## Mo1 O6 Sr2 Zn1 (Fm-3m), biaxially strained by +1.5% in the (110) plane
PBEsol results
density: 5.702 g/cm³
mean distance to the nearest neighbour: 2.097 Å
shortest distance from O to its first shell of neighbours: 1.909 Å
longest distance from O to its first shell of neighbours: 2.095 Å
strain normal to the (110) plane: -1.214 %

## Al1 La1 O3 (P-3m1)
PBEsol results
density: 5.695 g/cm³
mean distance to the nearest neighbour: 2.118 Å
lattice constant a: 3.580 Å
lattice constant c: 11.24 Å
mean distance from the Al site to its 4 nearest neighbours: 2.035 Å
experimental value: Al1 La1 O3 (pseudocubic perovskite, R-3c): density = 6.51 g/cm³ (single crystal, 298 K)

## A15 Ta3Ge (Pm-3n)
PBE results
density: 14.73 g/cm³
mean distance to the nearest neighbour: 2.665 Å
lattice constant a: 5.177 Å
mean distance from the Ta site to its 14 nearest neighbours: 3.008 Å
experimental value: Ta3Ge (Fe3P type, I-4): density = 14.83 g/cm³ (X-ray density, X-ray powder diffraction)

## smithsonite (ZnCO3) (R-3c)
PBE results
density: 4.244 g/cm³
mean distance to the nearest neighbour: 1.468 Å
lattice constant a: 4.720 Å
lattice constant c: 15.26 Å
mean distance from the Zn site to its 6 nearest neighbours: 2.145 Å
experimental value: density = 4.4 g/cm³ (298 K), a = 4.653, c = 15.025 Å (calcite type (smithsonite), 299 K, X-ray diffraction)

## KO4I (F-43m)
PBE results
density: 2.542 g/cm³
mean distance to the nearest neighbour: 2.110 Å
lattice constant a: 8.439 Å
mean distance from the K site to its 12 nearest neighbours: 3.498 Å
experimental value: KO4I (phase not stated): density = 3.618 g/cm³ (tetragonal)

## delta-HfN
PBEsol results
density: 14.12 g/cm³
mean distance to the nearest neighbour: 2.245 Å
lattice constant a: 4.490 Å
mean distance from the N site to its 6 nearest neighbours: 2.245 Å
experimental value: density = 13.9 g/cm³ (cubic), a = 4.521 Å (rocksalt, diffraction)

## Hf1 Mo3 N6 Nb2 (P-6m2), P-6m2 site ordering, fraction of unlike pairs = 0%
PBEsol results
density: 9.913 g/cm³
mean distance to the nearest neighbour: 2.163 Å

## Ni1 Ru1 (P-3m1)
PBE results
density: 10.56 g/cm³
mean distance to the nearest neighbour: 2.528 Å
lattice constant a: 2.667 Å
lattice constant c: 8.156 Å
mean distance from the Ni site to its 12 nearest neighbours: 2.597 Å

## Hf1 S4 Si1 (I-4m2), at a pressure of 5 GPa
PBEsol results
density: 4.463 g/cm³
mean distance to the nearest neighbour: 2.279 Å
mean distance from the Si site to its 6 nearest neighbours: 2.292 Å

## Cd1 Mg2 S4 Zn1 (P4mm)
PBE results
density: 3.995 g/cm³
mean distance to the nearest neighbour: 2.580 Å
lattice constant a: 3.733 Å
lattice constant c: 10.58 Å
mean distance from the S site to its first shell of neighbours: 2.639 Å

## AuBiSn2 (P-3m1)
PBEsol results
density: 9.892 g/cm³
mean distance to the nearest neighbour: 2.929 Å
lattice constant a: 4.404 Å
lattice constant c: 6.430 Å
mean distance from the Bi site to its 8 nearest neighbours: 3.213 Å

## Bi1 Cu1 Te2 (R3m), at a pressure of 4 GPa
PBE results
density: 8.431 g/cm³
mean distance to the nearest neighbour: 2.819 Å
mean distance from the Bi site to its 7 nearest neighbours: 3.044 Å

## Mg3 O4 Zn1 (P4/mmm)
PBEsol results
density: 4.443 g/cm³
mean distance to the nearest neighbour: 2.103 Å
lattice constant a: 2.991 Å
lattice constant c: 8.449 Å
shortest distance from Zn to another atom: 2.115 Å

## Ba1 Mn1 O6 Si1 W1 (F-43m)
PBEsol results
density: 6.673 g/cm³
mean distance to the nearest neighbour: 2.118 Å
lattice constant a: 7.926 Å
mean distance from the Si site to its 12 nearest neighbours: 2.803 Å

## Ag1 Br6 Cs2 Y1 (P4/mmm), P4/mmm site ordering, fraction of unlike pairs = 67%
PBEsol results
density: 4.546 g/cm³
mean distance to the nearest neighbour: 2.977 Å

## bcc Sb
PBEsol results
density: 7.832 g/cm³
mean distance to the nearest neighbour: 3.225 Å
lattice constant a: 3.724 Å
shortest distance from Sb to another atom: 3.225 Å
experimental value: Sb (hexagonal, R-3m): density = 6.69 g/cm³ (293 K)

## Ga3P2Sb (P3m1)
PBEsol results
density: 4.780 g/cm³
mean distance to the nearest neighbour: 2.396 Å
lattice constant a: 4.001 Å
lattice constant c: 9.846 Å
mean distance from the Ga site to its 4 nearest neighbours: 2.457 Å

## O6 Pb2 Sn1 Zr1 (Pmm2)
PBE results
density: 8.190 g/cm³
mean distance to the nearest neighbour: 2.145 Å
lattice constant a: 4.157 Å
lattice constant b: 8.264 Å
lattice constant c: 4.252 Å
mean distance from the Zr site to its 5 nearest neighbours: 2.080 Å

## Bi1 Ge2 In1 S5 (P3m1)
r²SCAN+rVV10 results
density: 5.145 g/cm³
mean distance to the nearest neighbour: 2.597 Å
lattice constant a: 3.830 Å
lattice constant c: 31.98 Å
mean distance from the Bi site to its 6 nearest neighbours: 2.842 Å

## MnS (P63/mmc)
PBE results
density: 4.479 g/cm³
mean distance to the nearest neighbour: 2.527 Å
lattice constant a: 3.544 Å
lattice constant c: 5.931 Å
mean distance from the S site to its 6 nearest neighbours: 2.527 Å
experimental value: MnS (alabandite, Fm-3m): density = 4.05 g/cm³ (calculated from X-ray cell)

## cubic Na3Sb (Fm-3m)
PBEsol results
density: 3.073 g/cm³
mean distance to the nearest neighbour: 3.223 Å
lattice constant a: 7.442 Å
mean distance from the Sb site to its 8 nearest neighbours: 3.223 Å
experimental value: Na3Sb (P63/mmc): density = 2.69 g/cm³ (X-ray density)

## Ru2NiGe2Si (P3m1)
PBEsol results
density: 9.290 g/cm³
mean distance to the nearest neighbour: 2.497 Å
lattice constant a: 4.163 Å
lattice constant c: 5.171 Å
mean distance from the Ru site to its 14 nearest neighbours: 2.736 Å

## zinc blende PbTe
PBE results
density: 5.670 g/cm³
mean distance to the nearest neighbour: 3.170 Å
lattice constant a: 7.320 Å
shortest distance from Pb to another atom: 3.170 Å
experimental value: PbTe (Fm-3m): density = 8.16 g/cm³ (300 K)

## Ca2ZrTiO6 (P4/mmm)
PBEsol results
density: 4.139 g/cm³
mean distance to the nearest neighbour: 2.106 Å
lattice constant a: 3.995 Å
lattice constant c: 7.923 Å
mean distance from the Ca site to its 12 nearest neighbours: 2.819 Å